At the r²SCAN level, Cs1 Mn2 O3 (No. 166) shows a net spin moment of 1.3 μB per atom.

In experiments on Cs2LiYCl6 (Fm-3m), the volume is 28.82 Å³/atom (diffraction). At the AM05 level, elpasolite Cs2LiYCl6 (Fm-3m) shows a mean atomic volume of 29 Å³/atom.

According to PET-OMat-S (machine-learned potential), Cd1 Hg1 S2 (No. 160) has a mean atomic volume of 27 Å³/atom.

According to GGA-PBEsol, Au1 Ni2 Pd1 (No. 119) has an intraband plasma frequency ωp (E ∥ c) of 5.255 eV, a mean ρ0 × λ over crystal directions of 6.539 10⁻¹⁶ Ω m², a (ρλ)_ab of 6.356 10⁻¹⁶ Ω m² and a bulk resistivity × MFP, c direction of 6.937 10⁻¹⁶ Ω m².

At the DFT-LDA level, Cu2 Ga1 Ir1 (No. 225) (at 20 GPa) shows a DOS within ~0.2 eV of EF of 0.412 states/eV per atom and an average Fermi velocity of 7.264 10⁵ m/s.

According to GGA-PBEsol, C1 N1 Nb1 Ta1 (No. 160) has a (ρλ)_ab of 6.786 10⁻¹⁶ Ω m² and a bulk resistivity × MFP, c direction of 17.56 10⁻¹⁶ Ω m².

Experimentally, Cd (P63/mmc) at ambient pressure has a density of 8.6 g/cm³ (298 K, rounded value). According to GGA-PBE, face-centered cubic cadmium (at 8 GPa) has a length of lattice vector a of 4.317 angstrom, a density of 9.280 g/cm3, an average nearest-neighbor distance of 3.053 angstrom and a mean Cd-site bond distance (CN = 12) of 3.053 angstrom.

According to GGA-PBE, As1 Ca1 Na1 O4 (No. 62) (+4.5% biaxial strain in the (001) plane, other dimensions held) (remark: without LO-TO splitting) has a highest optical phonon frequency at Γ of 803 1/cm.

At the r²SCAN level, Bi1 O2 Rb1 (No. 166) shows an electron effective mass m* of 0.36 m_e.

According to GGA-PBEsol, Ge2 Hf1 O8 Ti1 (No. 25) has a mean atomic volume of 11 Å³/atom.

According to PET-MAD-S 1.6 (machine-learned potential), Mg1 O2 Zn1 (No. 160) (+1.6% biaxial strain in the (0001) plane) has a mean atomic volume of 12 Å³/atom.

At the GGA-PBE level, C1 Si3 Ti4 (No. 69) shows a DOS within ~0.2 eV of EF of 0.525 states/eV per atom.

As measured, Cu2O (Pn-3m) has a bulk modulus of 110 GPa (cuprite, low-temperature limit). At the GGA-PBEsol level, cuprite (cuprous oxide) (remark: doubtful) shows a B0 of 143 GPa.

At the optB88-vdW level, Hf1 N2 W1 (No. 187) shows a DOS within ~0.2 eV of EF of 0.272 states/eV per atom and an average Fermi velocity of 2.617 10⁵ m/s.

At the DFT-LDA level, a freestanding sheet of Br2 Cu1 Li1 (+1% uniaxial strain in its plane, at right angles to a shortest lattice vector) shows an E_strain of 0.083 meV/atom and a 2D uniaxial stress σ (positive in tension) of 0.214 N/m.

According to GGA-PBEsol, CuInSe2 (P3m1) (+2% biaxial strain in the (0001) plane) has a strain along the (0001) plane normal of -1.259 %.